compound & symmetry & case & experiment & functional & remark & result \\
\hline
NbS4W & P-6m2 & on the lattice of NbWSe4 & - & r2SCAN+rVV10 & - & DOS near EF (about ±0.2 eV) 0.502 states/eV per atom \\
cupric selenide & P4/nmm & - & - & PBE+D3 & - & DOS near EF (about ±0.2 eV) 0.698 states/eV per atom \\
ZrAgSi2 & P4/nmm & +5.4% shear strain between [110] and [001] & - & PBEsol & - & DOS near EF (about ±0.2 eV) 0.405 states/eV per atom; strain energy 12.85 meV/atom; shear stress τ 4.554 GPa \\
CuLi & R-3m & on the lattice of LiZn & - & PBEsol & - & DOS near EF (about ±0.2 eV) 0.357 states/eV per atom \\
CGa2O & P3m1 & - & - & PBE & - & DOS near EF (about ±0.2 eV) 0.126 states/eV per atom \\
DyNaS2 & R-3m & - & - & PBE & - & DOS near EF (about ±0.2 eV) 1.181 states/eV per atom; average Fermi velocity 0.582 10⁵ m/s; spin polarization around the Fermi energy -99.99 %; maximum local spin moment 4.748 Bohr magnetons \\
AlCuMnZn & P4mm & at 4 GPa & - & PBE & - & DOS near EF (about ±0.2 eV) 0.430 states/eV per atom; average Fermi velocity 4.512 10⁵ m/s; spin polarization around the Fermi energy -22.58 %; maximum local spin moment 2.450 Bohr magnetons \\
LiPbSn & P63/mmc & - & - & AM05 & doubtful & DOS near EF (about ±0.2 eV) 0.462 states/eV per atom \\
B2 cobalt monoaluminide & - & - & - & LDA & - & DOS near EF (about ±0.2 eV) 0.452 states/eV per atom; average Fermi velocity 3.155 10⁵ m/s \\
vanadium disilicide & I4/mmm & on the lattice of WSi2 & - & r2SCAN & - & DOS near EF (about ±0.2 eV) 0.416 states/eV per atom; average Fermi velocity 5.157 10⁵ m/s \\
germanium & - & - & shear modulus 52 GPa (300 K), Young's modulus 129 GPa, Poisson's ratio 0.28, Knoop hardness 7.65 GPa & LDA & - & DOS near EF (about ±0.2 eV) 0.018 states/eV per atom; G_VRH 48.80 GPa; Hill Young's modulus EH 119.3 GPa; structural energy difference relative to the Pm-3m form -190.0 meV/atom; Poisson's ratio from the Hill-averaged bulk and shear moduli 0.222; empirical Vickers hardness estimate 7.369 GPa \\
TaNb3Se6 & Pm & +1% biaxial strain in the (001) plane & - & PW91+SOC & - & DOS near EF (about ±0.2 eV) 0.435 states/eV per atom \\
CN3Zr4 & Pm-3m & +1.2% biaxial strain in the (001) plane & - & PBE & - & DOS near EF (about ±0.2 eV) 0.296 states/eV per atom \\
Ba2NbO6Ti & P4/mmm & on the lattice of Pb2TiNbO6 & - & LDA & - & DOS near EF (about ±0.2 eV) 0.181 states/eV per atom \\
D019 SnV3 & - & - & - & rSCAN & - & DOS near EF (about ±0.2 eV) 1.179 states/eV per atom \\
Ge2NiPd2Si & P-4m2 & -3.6% biaxial strain in the (001) plane & - & PBEsol & - & DOS near EF (about ±0.2 eV) 0.275 states/eV per atom; strain energy 30.32 meV/atom; average in-plane stress (tensile positive) -9.506 GPa \\
AgAu2 & Cmcm & -0.5% biaxial strain in the (001) plane & - & PBE & - & DOS near EF (about ±0.2 eV) 0.291 states/eV per atom; strain energy 0.294 meV/atom; average in-plane stress (tensile positive) -0.577 GPa \\
AsB4N3 & Pmm2 & +1% biaxial strain in the (100) plane & - & SCAN & - & DOS near EF (about ±0.2 eV) 0.021 states/eV per atom; strain energy 3.225 meV/atom; average in-plane stress (tensile positive) 7.113 GPa \\
Ga3InTe4 & P3m1 & - & - & LDA & - & DOS near EF (about ±0.2 eV) 0.026 states/eV per atom \\
BiRuAl2O6 & R3 & - & - & PBE & - & DOS near EF (about ±0.2 eV) 0.420 states/eV per atom; spin polarization around the Fermi energy -96.36 %; maximum local spin moment 0.834 Bohr magnetons \\
NiTi2 & Fm-3m & - & - & revPBE & - & DOS near EF (about ±0.2 eV) 1.751 states/eV per atom \\
Sn5C3Ge2 & R3m & - & - & LDA & doubtful & DOS near EF (about ±0.2 eV) 0.285 states/eV per atom \\
Li2AuSb & F-43m & on the lattice of Li2AgSb & - & PBE & - & DOS near EF (about ±0.2 eV) 0.083 states/eV per atom \\
Fe3Ni4Pt & R-3m & - & - & PBEsol & - & DOS near EF (about ±0.2 eV) 0.999 states/eV per atom; spin polarization around the Fermi energy -67.18 %; maximum local spin moment 2.624 Bohr magnetons \\